{"compound": "monoclinic InKCs2Br4", "space_group": "P2/m, no. 10", "system": "at 3 GPa", "method": "r2SCAN", "remark": "without LO-TO splitting", "ω_max(Γ) [cm⁻¹]": 152}
{"compound": "tetragonal Pb2MgS2Se", "space_group": "I4/mmm, no. 139", "method": "PET-OMAD-S (machine-learned potential)", "remark": "without LO-TO splitting", "ω_max(Γ) [cm⁻¹]": 264}
{"compound": "CaMgO2", "space_group": "Pmmn", "system": "+2.4% biaxial strain in the (001) plane", "method": "PBEsol", "remark": "without LO-TO splitting", "ω_max(Γ) [cm⁻¹]": 514}
{"compound": "monoclinic MgBaH2O2At2", "space_group": "Cm, no. 8", "method": "PET-MAD-S 1.6+D3(BJ) (machine-learned potential)", "remark": "doubtful: it relaxed to a cell whose proportions differ from the given one's by over 8%; without LO-TO splitting", "ω_max(Γ) [cm⁻¹]": 3653}
{"compound": "chalcopyrite CGSe", "space_group": "I-42d, no. 122", "system": "+0.5% biaxial strain in the (100) plane", "observed": "unstrained CuGaSe2 (I-42d): highest zone-centre phonon = 257 cm⁻¹ (polarised infrared reflectivity)", "method": "HISS", "remark": "without LO-TO splitting", "ω_max(Γ) [cm⁻¹]": 256}
{"compound": "orthorhombic Zn2Mg2Cs4As3P", "space_group": "Fmm2, no. 42", "method": "r2SCAN", "remark": "without LO-TO splitting", "ω_max(Γ) [cm⁻¹]": 299}
{"compound": "rhombohedral PbIn2BaO6", "space_group": "R-3, no. 148", "method": "MACE-MPA-0 (machine-learned potential)", "remark": "without LO-TO splitting", "ω_max(Γ) [cm⁻¹]": 489}
{"compound": "cubic YAgCs2Cl6", "space_group": "Fm-3m, no. 225", "method": "r2SCAN", "remark": "without LO-TO splitting", "ω_max(Γ) [cm⁻¹]": 295}
{"compound": "orthorhombic AuPd4La", "space_group": "Cmmm, no. 65", "method": "HSE06", "remark": "without LO-TO splitting", "ω_max(Γ) [cm⁻¹]": 250}
{"compound": "triclinic Sn3Se3S2Te", "space_group": "P1, no. 1", "method": "r2SCAN+rVV10", "remark": "without LO-TO splitting", "ω_max(Γ) [cm⁻¹]": 296}
{"compound": "tetragonal NiPdGe", "space_group": "P4/nmm, no. 129", "method": "PET-OMat-S (machine-learned potential)", "remark": "without LO-TO splitting", "ω_max(Γ) [cm⁻¹]": 283}
{"compound": "tetragonal Mg3BeSe4", "space_group": "I-42m, no. 121", "method": "MACE-MPA-0 (machine-learned potential)", "remark": "without LO-TO splitting", "ω_max(Γ) [cm⁻¹]": 444}
{"compound": "AuCd-type IrMo", "system": "-2% uniaxial strain along [001]", "method": "MACE-MPA-0 (machine-learned potential)", "remark": "without LO-TO splitting", "ω_max(Γ) [cm⁻¹]": 202}
{"compound": "Sr2MnSnO6", "space_group": "I4/m", "system": "+1.2% biaxial strain in the (001) plane", "method": "HSE06", "remark": "without LO-TO splitting", "ω_max(Γ) [cm⁻¹]": 791}
{"compound": "monoclinic TlAg2CsCl4", "space_group": "P2/m, no. 10", "system": "on the lattice of CsK2TlCl4", "method": "r2SCAN", "remark": "without LO-TO splitting", "ω_max(Γ) [cm⁻¹]": 256}
{"compound": "ZnPSeS2", "space_group": "C2/m", "method": "rVV10", "remark": "without LO-TO splitting", "ω_max(Γ) [cm⁻¹]": 523}
{"compound": "HgZn2Te3", "space_group": "P3m1", "method": "PET-OMAD-S (machine-learned potential)", "remark": "without LO-TO splitting", "ω_max(Γ) [cm⁻¹]": 184}
{"compound": "rhombohedral AlIn4As4Sb", "space_group": "R3m, no. 160", "method": "r2SCAN", "remark": "without LO-TO splitting", "ω_max(Γ) [cm⁻¹]": 357}
{"compound": "wurtzite cadmium(II) telluride", "system": "+3% shear strain between [11-20] and [1-100]", "observed": "unstrained CdTe (F-43m): highest zone-centre phonon = 141 cm⁻¹ (Raman scattering)", "method": "bond-order (force field)", "remark": "without LO-TO splitting", "ω_max(Γ) [cm⁻¹]": 185}
{"compound": "orthorhombic Ag2GeTe2O", "space_group": "Cmc2_1, no. 36", "method": "PBEsol", "remark": "without LO-TO splitting", "ω_max(Γ) [cm⁻¹]": 729}
{"compound": "PbSnSeTe", "space_group": "R3m", "method": "PBEsol", "remark": "without LO-TO splitting", "ω_max(Γ) [cm⁻¹]": 122}
{"compound": "orthorhombic Sc4Sb2AsTe", "space_group": "Cmmm, no. 65", "system": "on the lattice of Sc4Bi2AsTe", "method": "HSE06", "remark": "without LO-TO splitting", "ω_max(Γ) [cm⁻¹]": 250}
{"compound": "rhombohedral AgFeCa2O6", "space_group": "R-3, no. 148", "method": "CHGNet 0.3.0 (machine-learned potential)", "remark": "without LO-TO splitting", "ω_max(Γ) [cm⁻¹]": 579}
{"compound": "monoclinic Zn4MgSe3Te2", "space_group": "Cm, no. 8", "system": "-1% biaxial strain in the (001) plane", "method": "r2SCAN", "remark": "without LO-TO splitting", "ω_max(Γ) [cm⁻¹]": 298}
{"compound": "rhombohedral Al3ScZn2O8", "space_group": "R-3m, no. 166", "system": "on the lattice of Zn2ScGa3O8", "method": "MACE-MPA-0 (machine-learned potential)", "remark": "without LO-TO splitting", "ω_max(Γ) [cm⁻¹]": 627}
{"compound": "AlGaSe5", "space_group": "I-4", "method": "r2SCAN+D3(BJ)-ATM", "remark": "without LO-TO splitting", "ω_max(Γ) [cm⁻¹]": 386}
{"compound": "orthorhombic SnGe4", "space_group": "Imma, no. 74", "system": "+2.4% biaxial strain in the (100) plane, other dimensions held", "method": "PET-OMat-S (machine-learned potential)", "remark": "without LO-TO splitting", "ω_max(Γ) [cm⁻¹]": 249}
{"compound": "trigonal CaRbSbCl6", "space_group": "P312, no. 149", "method": "r2SCAN", "remark": "without LO-TO splitting", "ω_max(Γ) [cm⁻¹]": 255}
{"compound": "ZrRhBi", "space_group": "F-43m", "system": "-1% biaxial strain in the (001) plane", "method": "PBEsol", "remark": "without LO-TO splitting", "ω_max(Γ) [cm⁻¹]": 201}
{"compound": "cubic AgPt6Sb", "space_group": "Fm-3m, no. 225", "system": "on the lattice of Pt6CuSb", "method": "r2SCAN", "remark": "without LO-TO splitting", "ω_max(Γ) [cm⁻¹]": 212}
{"compound": "trigonal Pt2Zr3HfN2", "space_group": "P3m1, no. 156", "method": "PBEsol", "remark": "without LO-TO splitting", "ω_max(Γ) [cm⁻¹]": 501}
{"compound": "tetragonal Bi2PdLa", "space_group": "P4/nmm, no. 129", "method": "PBEsol", "remark": "without LO-TO splitting", "ω_max(Γ) [cm⁻¹]": 138}